DFT results

Formula & Space group & Case & Theory & Result & measured \\
\hline
lanthanum dibromide & - & ultrathin sheet, +1% biaxial strain in its plane & DFT (PBEsol) & DOS within ~0.2 eV of E$_{F}$ 1.516 states/eV per atom & - \\
silicon carbide & P-6m2, no. 187 & - & GFN1-xTB (tight binding) & DOS within ~0.2 eV of E$_{F}$ 0.404 states/eV per atom; average band velocity magnitude at E$_{F}$ 5.701 10⁵ m/s; energy difference ΔE with respect to the R3m phase 1360 meV per atom & - \\
ZrOs & Pm-3m, no. 221 & - & DFT (r2SCAN) & DOS within ~0.2 eV of E$_{F}$ 0.201 states/eV per atom & - \\
SnGe$_{7}$Si$_{2}$ & R3m, no. 160 & -2% biaxial strain in the (0001) plane & GFN1-xTB (tight binding) & DOS within ~0.2 eV of E$_{F}$ 0.081 states/eV per atom & - \\
HfScAuGa & F-43m & on the lattice of LuScAuGa & DFT (PBEsol) & DOS within ~0.2 eV of E$_{F}$ 1.279 states/eV per atom; average band velocity magnitude at E$_{F}$ 2.051 10⁵ m/s & - \\
CoNi$_{3}$ & Cmmm, no. 65 & +2% biaxial strain in the (001) plane, other dimensions held & DFT (r2SCAN) & DOS within ~0.2 eV of E$_{F}$ 0.980 states/eV per atom; average band velocity magnitude at E$_{F}$ 3.109 10⁵ m/s; DOS spin polarization near E$_{F}$ -73.10 %; largest local spin magnetic moment μ$_{spin}$ 1.948 μ_B & unstrained CoNi3 (Fm-3m): ordered moment = 1.9 μB (for Co, neutron diffraction) \\
PtNi & R-3m, no. 166 & - & rVV10 & DOS within ~0.2 eV of E$_{F}$ 1.370 states/eV per atom; average band velocity magnitude at E$_{F}$ 3.462 10⁵ m/s; DOS spin polarization near E$_{F}$ -61.35 %; largest local spin magnetic moment μ$_{spin}$ 0.778 μ_B & Ni0.5Pt0.5 (alloy, Fm-3m): ordered moment = 0.28 μB (for Ni, magnetic diffuse neutron scattering) \\
TiVCl$_{6}$ & P-31m, no. 162 & +0.8% uniaxial strain along [0001] & PBE+D3(BJ) & DOS within ~0.2 eV of E$_{F}$ 0.640 states/eV per atom; DOS spin polarization near E$_{F}$ 69.68 %; largest local spin magnetic moment μ$_{spin}$ 1.864 μ_B; axial stress under uniaxial loading (tensile positive) 0.622 GPa & - \\